Computed values

[HSE06] Mo4Se7Te [P3m1]: theoretical widest gap in the density of states around EF = 0.940 eV, theoretical ε(lowest unoccupied) − ε(highest occupied) = 0.940 eV
[LDA] MnPtS4, sheet: total magnetic moment per atom = 0.50 Bohr magnetons per atom
[r²SCAN+rVV10] trigonal GeSi4C4Sn [P3m1, trigonal]: density of states within about 0.4 eV of the Fermi energy = 0.106 states/eV per atom
[PET-OMat-S (machine-learned potential)] trigonal PtCuAl3 [P3m1, trigonal], silver-for-platinum substitution (AgPt), +2% biaxial strain in the (0001) plane, 1/9 doping: ΔE_sub = 2.70 eV
[PBEsol] CrNbSe2S2, 2D sheet: nearest-neighbor distance averaged over all atoms = 2.407 Å, out-of-plane distance between the outermost atoms = 3.221 Å, cell parameter a = 3.361 Å, lattice constant b = 5.667 Å, mean Se–neighbor distance (3 nearest neighbors) = 2.503 Å, mean S–neighbor distance (3 nearest neighbors) = 2.415 Å
[PBE+D3(BJ)] monoclinic TaTiS2Se2 [C2/m, monoclinic], 2D sheet, 1L nanosheet: work function = 5.06 eV
[MS2] GeSb2Te4, 2D sheet: CBM depth below vacuum = 4.12 eV
[HSE06] zinc-blende AlP [F-43m], (110) surface, 9.7 Å film: CBM depth below vacuum = 4.56 eV
[PBEsol] monoclinic Al3In5Ga2As4Sb6 [Pm, monoclinic]: E_mix (ref. In4GaAs2Sb3 and Al4GaAs2Sb3, both Cm) = 5.099 meV/atom
[PBEsol] (010) monoclinic Li2GaAlO4 surface [C2/m, monoclinic], film 4.3 angstroms in thickness: CBM depth below vacuum = 3.32 eV
[PBE] tetragonal RbFe2Bi2 [I4/mmm, tetragonal] (remark: doubtful: it includes the strain energy of another functional's geometry): ΔHf = 0.18 eV per atom
[rev-vdW-DF2] trigonal Sn4Ge7Si [P3m1, trigonal], neutral tin-site vacancy (VSn) (site 2 of 4), relative to the pure elements, supercell of 36 atoms (remark: doubtful: it includes the strain energy of another functional's geometry): defect formation energy = 1.05 eV
[HSE06@PBE] wurtzite GaN [P63mc], (10-10) surface, 5.5 Å film: IP = 6.59 eV [experiment: GaN (P63mc): ionisation energy 7.5 eV (p-type; sum of electron affinity and band gap)]
[SevenNet-l3i5 (machine-learned potential)] orthorhombic ordered PbS0.75Se0.25 [Pmmm, orthorhombic], iodine-for-selenium substitution (ISe), substitution level 1/4: ΔE_sub = 0.33 eV
[r²SCAN+rVV10] HfPtS4 [P2/m] (remark: doubtful: the cell's symmetry or starting geometry may have kept it from a lower structure): conduction-band effective mass = 0.43 mₑ
[PBE+D3(BJ)] trigonal Sn2S2SeTe [P3m1, trigonal], neutral tin-site vacancy (VSn) (next to 3 S and 3 Se), calculated in a cell of 24 atoms (remark: doubtful): density of states within about 0.4 eV of the Fermi energy = 0.294 states/eV per atom
[vdW-DF] trigonal HfMoSe3Te [P3m1, trigonal], tantalum-for-molybdenum substitution (TaMo), substitution level 1/4: density of states within about 0.4 eV of the Fermi energy = 0.512 states/eV per atom
[PBE+D3] orthorhombic K3SbS4: volume per atom = 29.2 Å³/atom [experiment: volume 29.12 Å³/atom (diffraction)]
[optB88-vdW] rhombohedral Ba2Hf7O16 [R-3, rhombohedral], neutral hafnium-site vacancy (VHf) (6-fold site), relative to the pure elements, supercell of 25 atoms (remark: doubtful: it includes the strain energy of another functional's geometry): defect formation energy = 18.77 eV
[PBEsol] orthorhombic ZrCr2N3 [Fmmm, orthorhombic], neutral zirconium-site vacancy (VZr), relative to the pure elements, supercell of 24 atoms: defect formation energy = 4.64 eV
[r²SCAN+D3(BJ)] Ga4TeSeS2 [Cm], sheet, 2 layers: harmonic average of the effective mass of holes over crystal directions = 0.217 mₑ
[PBEsol] Mg2CdZnO4 [P3m1] (remark: doubtful): average ε∞ = 4.268, long-wavelength index of refraction (isotropic average) = 2.066
[rev-vdW-DF2] Sb2SeTe2 [P1], neutral Te-on-Sb antisite (site 1 of 4), 30-atom cell, from the pure elements (remark: doubtful: it includes the strain energy of another functional's geometry): defect formation energy = 0.89 eV
[vdW-DF-cx] stannite-type Cu2ZnSnSe4, vanadium-for-tin substitution, substitution level 1/4: total spin magnetic moment of the cell = 0.926 μB, maximum local spin moment = 1.339 μB
[PBEsol] trigonal Ga3Al5As4Sb4 [P3m1, trigonal]: ΔHf = -0.20 eV per atom
[PBE+D3(BJ)] (001) clinopyroxene MgGeO3 surface, film 7.7 angstroms in thickness: theoretical band gap Eg = 1.61 eV [experiment: bulk MgGeO3 (Pbca): optical gap 5.68 eV (polycrystal, 295 K, diffuse reflectance)]
[LDA] (100) orthorhombic InGa2As3 surface [Imm2, orthorhombic], film 4.1 angstroms in thickness: CBM depth below vacuum = 3.88 eV
[vdW-DF-cx] (100) orthorhombic PtPdGe2 surface [Pmn21, orthorhombic], film 7.3 angstroms in thickness (remark: doubtful: it includes the strain energy of another functional's geometry): specific surface energy = 1.55 J/m²
[PET-OMat-S (machine-learned potential)] Ge3SnSi2N8 [Pm]: volume per atom = 12.6 Å³/atom
[PBE+D3(BJ)] tetragonal CuSe [P4/nmm, tetragonal], 2D sheet, layer count 2: density of states within about 0.2 eV of the Fermi energy = 0.672 states/eV per atom
[PBEsol] trigonal ZnHg3S2Te2 [P3m1, trigonal]: mass per unit volume = 7.258 g/cm^3, nearest-neighbor distance averaged over all atoms = 2.534 Å, cell parameter a = 4.295 Å, length of lattice vector c = 14.13 Å, mean Zn–neighbor distance (4 nearest neighbors) = 2.553 Å, mean Hg–neighbor distance (4 nearest neighbors) = 2.669 Å
[PBE] (10-10) rhombohedral NiPt surface [R-3m, rhombohedral], film 4.7 angstroms in thickness: specific surface energy = 1.87 J/m²